DFT results

r2SCAN gives CdBa2GeO5 in #25 (at 6 GPa) a volume of 15.8 Å³/atom. PBEsol gives Ti2ZrN3 in #71 a volume of 10.2 Å³/atom. PBE predicts that AlMn2V in #131 (remark: doubtful) has a volume of 12.3 Å³/atom. MACE-MPA-0 (machine-learned potential) gives NiMnAl2 in #123 (-3% biaxial strain in the (100) plane) a volume of 12.3 Å³/atom. SevenNet-l3i5 (machine-learned potential) gives NiPtCo2Si4 in #6 a volume of 12.8 Å³/atom. PBEsol gives ordered PbS0.5Se0.5 in #166 a volume of 27.0 Å³/atom. r2SCAN predicts that Bi4MoFeCa2 in #115 (at 6 GPa) has a volume of 24.0 Å³/atom. LDA predicts that In4GaAsSb4 in R-3m has a volume of 25.1 Å³/atom. PBE+D3(BJ) predicts that ordered Ga0.625Al0.375Se in #156 (+2% biaxial strain in the (0001) plane) has a volume of 25.2 Å³/atom. r2SCAN predicts that PbIrTh in #189 has a volume of 23.6 Å³/atom. PBE predicts that alpha-LiFeO2-type InLiO2 has a volume of 11.4 Å³/atom. PBE predicts that CdZnTe2 in P-4m2 has a volume of 32.5 Å³/atom. PBE gives Mo2HfN3 in #164 a volume of 10.7 Å³/atom. SevenNet-l3i5 (machine-learned potential) predicts that B1 LaAs (+3% biaxial strain in the (001) plane) has a volume of 31.1 Å³/atom. Experiment gives unstrained LaAs (Fm-3m) a volume of 28.72 Å³/atom (diffraction). PBE predicts that HgNi2CoLa3 in #63 has a volume of 22.2 Å³/atom. PBE gives SnZr2GeO8 in #121 a volume of 11.3 Å³/atom.